DFT results

compound & space group & functional & remark & result & measured \\
\hline
Ca$_2$WH$_7$ & C2/m, #12 & r²SCAN & - & site magnetic moment (max.) 0.24 μ_B; magnetization 0.11 T & - \\
AgCrGeS$_4$ & C2/m, #12 & r²SCAN & - & site magnetic moment (max.) 2.79 μ_B; magnetization 0.00 T; min(E$_{non}$-FM) − E$_{FM}$ -5 meV per magnetic atom & - \\
ThCoAsN & P4/nmm, #129 & r²SCAN & the magnetic order is undecided & site magnetic moment (max.) 0.68 μ_B; magnetization 0.11 T; magnitude of the spin polarisation P at the Fermi energy 33 %; min(E$_{non}$-FM) − E$_{FM}$ 0.0 meV per magnetic atom & - \\
B2 LaHg & - & r²SCAN & - & site magnetic moment (max.) 0.19 μ_B; magnetization 0.08 T; magnitude of the spin polarisation P at the Fermi energy 41 %; min(E$_{non}$-FM) − E$_{FM}$ 18 meV per magnetic atom & - \\
CuMnInSe2 & Cm & r²SCAN & - & site magnetic moment (max.) 4.05 μ_B; magnetization 0.00 T; min(E$_{non}$-FM) − E$_{FM}$ -142 meV per magnetic atom & - \\
α-iron(III) oxide-hydroxide & - & r²SCAN+U & - & site magnetic moment (max.) 3.92 μ_B; magnetization 0.00 T; min(E$_{non}$-FM) − E$_{FM}$ -160 meV per magnetic atom & ordered moment = 3.8 μB (goethite, for Fe), saturation magnetisation = 0.0025 T (α, goethite, 298 K, approximate, weak ferromagnetism of antiferromagnet) \\
V2CN & R-3m & r²SCAN & - & site magnetic moment (max.) 0.52 μ_B; magnetization 0.00 T; magnitude of the spin polarisation P at the Fermi energy 0.0 %; min(E$_{non}$-FM) − E$_{FM}$ -6 meV per magnetic atom & - \\
La$_2$Bi & I4/mmm, #139 & r²SCAN+rVV10 & the magnetic order is undecided & site magnetic moment (max.) 0.20 μ_B; magnetization 0.05 T; magnitude of the spin polarisation P at the Fermi energy 13 %; min(E$_{non}$-FM) − E$_{FM}$ 1 meV per magnetic atom & - \\
TiAuGa & P6$_3$/mmc, #194 & r²SCAN+rVV10 & - & site magnetic moment (max.) 0.86 μ_B; magnetization 0.00 T; magnitude of the spin polarisation P at the Fermi energy 0.0 %; min(E$_{non}$-FM) − E$_{FM}$ -17 meV per magnetic atom & - \\
ilmenite NiTiO3 & R-3 & r²SCAN+U & - & site magnetic moment (max.) 1.69 μ_B; magnetization 0.00 T; min(E$_{non}$-FM) − E$_{FM}$ -2 meV per magnetic atom & ordered moment = 2.25 μB (powder, for Ni, neutron diffraction), saturation moment per atom = 0.446 μB (in a saturating field, 1.5 K, pulsed-field magnetisation) \\
RuBr$_2$F & Immm, #71 & optB86b-vdW & the magnetic order is undecided & site magnetic moment (max.) 0.58 μ_B; magnetization 0.13 T; magnitude of the spin polarisation P at the Fermi energy 100 %; min(E$_{non}$-FM) − E$_{FM}$ 1 meV per magnetic atom & - \\
Zr$_2$CoCu & Fm$\bar{3}$m, #225 & r²SCAN & - & site magnetic moment (max.) 1.57 μ_B; magnetization 0.06 T; magnitude of the spin polarisation P at the Fermi energy 18 %; min(E$_{non}$-FM) − E$_{FM}$ 47 meV per magnetic atom & - \\